Calculated properties

* SnSrSc2O6 in R3: PBEsol calculated minimum vertical band gap 3.366 eV
* V2In in I4/mmm, +1.5% uniaxial strain along [001]: optB88-vdW cell volume per atom 16.2 Å^3/atom
* Ir3Mg in Imm2, ε_biax = -0.75% in the (001) plane: PBEsol density of electronic states g(E) within roughly 0.2 eV on either side of the Fermi level 0.462 states/eV per atom, average electron speed at the Fermi level 5.596 10⁵ m/s, elastic strain energy 2.592 meV per atom, ⟨σ_∥⟩ (tension positive) -4.019 GPa
* Lu6As2PSb3 in C2/m: optB88-vdW density of electronic states g(E) within roughly 0.4 eV on either side of the Fermi level 0.171 states/eV per atom
* orthorhombic perovskite lanthanum gallium oxide, +1.5% (001) biaxial strain, out-of-plane dimension fixed: PBEsol calculated E_g 3.39 eV [lab value: unstrained LaGaO3 (Pnma): band gap = 4.4 eV]
* rhenium ditelluride (ReTe2) in P-6m2: r2SCAN+rVV10 mass density 8.918 g/cm³, mean nearest-neighbor separation 2.686 angstrom, lattice parameter a 3.683 angstrom, unit-cell parameter c 20.99 angstrom, average nearest-neighbor distance at the 6-coordinate Re site 2.686 angstrom [lab value: ReTe2 (orthorhombic, Pbca): density = 9.712 g/cm³ (X-ray density)]
* HfAg2LiNaS4 in P-42m, ε_biax = -2% in the (001) plane: PBEsol lowest optical-branch frequency at the BZ center (negative for an imaginary mode) 39.33 cm^-1, mean high-frequency relative permittivity 4.631, direction-averaged n(0) 2.152, birefringence Δn (n_e − n_o) -0.212
* SrBa2SO6 in Fm-3m, at 3 GPa: TASK calculated E_g 5.34 eV